Calculated properties

Compound	Symmetry	expt.	Method	Result
β-pyrochlore CsOs2O6	-	a = 10.149 Å (β-pyrochlore)	revTPSS	lattice constant a 10.205 Å
cubic praseodymium dihydride	-	a = 5.51 Å (fluorite, 298 K)	vdW-DF-cx	lattice constant a 5.511 Å
CsBi4Te6 (caesium bismuth telluride)	C2/m, no. 12	a = 51.92, b = 4.402, c = 14.512 Å (single crystal, 293 K, single-crystal X-ray diffraction, on the paper's own axes)	rVV10	lattice constant a 52.901 Å; lattice constant b 4.492 Å; lattice constant c 14.625 Å; cell angle β 101.42 degrees
Nb5Ga3	I4/mcm, no. 140	a = 10.301, c = 5.06 Å (diffraction structure refinement)	SCAN	lattice constant a 10.307 Å; lattice constant c 5.029 Å
pyrochlore LHO	Fd-3m, no. 227	a = 10.77 Å (pyrochlore)	r²SCAN	lattice constant a 10.773 Å
AlB2-type chromium diboride	P6/mmm, no. 191	a = 2.97, c = 3.074 Å (AlB2 type)	r2SCAN+D3	lattice constant a 2.953 Å; lattice constant c 3.061 Å
sapphire (aluminum(III) oxide)	-	a = 4.758 Å (sapphire)	r²SCAN	lattice constant a 4.759 Å; lattice constant c 12.995 Å
baryte (barium sulphate)	-	a = 8.884, b = 5.456, c = 7.157 Å (diffraction, on the paper's own axes)	r²SCAN	lattice constant a 8.907 Å; lattice constant b 5.452 Å
Cs2Sb	Pnma	a = 15.985, b = 6.319, c = 10.995 Å (diffraction, on the paper's own axes)	r2SCAN+D3	lattice constant a 16.134 Å; lattice constant b 6.374 Å; lattice constant c 11.164 Å
layered caesium antimony iodide	-	a = 8.407, c = 10.399 Å (layered polymorph, 300 K, powder XRD)	r2SCAN0	lattice constant a 8.527 Å; lattice constant c 10.482 Å
BaZnOS (barium zinc oxysulfide)	Cmcm, no. 63	a = 3.962, b = 12.854, c = 6.117 Å (240 K, diffraction, on the paper's own axes)	r2SCAN+D4	lattice constant a 3.942 Å; lattice constant b 12.846 Å; lattice constant c 6.102 Å
Ba3NiTa2O9 (barium nickel tantalate)	P-3m1, no. 164	a = 5.755, c = 7.075 Å (diffraction)	PBE	lattice constant a 5.797 Å; lattice constant c 7.134 Å
Na2B8O13 (sodium octaborate)	P21/c, no. 14	-	HSEsol	lattice constant a 8.422 Å; lattice constant b 17.779 Å; lattice constant c 6.493 Å; cell angle β 96.83 degrees
hcp Tb	P63/mmc	a = 3.592, c = 5.673 Å (hcp)	BEEF-vdW	lattice constant a 3.627 Å; lattice constant c 5.674 Å
hcp scandium	P63/mmc, no. 194	a = 3.308, c = 5.265 Å (hexagonal)	r²SCAN	lattice constant a 3.287 Å; lattice constant c 5.333 Å
rock-salt sodium iodide	-	a = 6.473 Å (rocksalt, 298 K)	vdW-DF-cx	lattice constant a 6.464 Å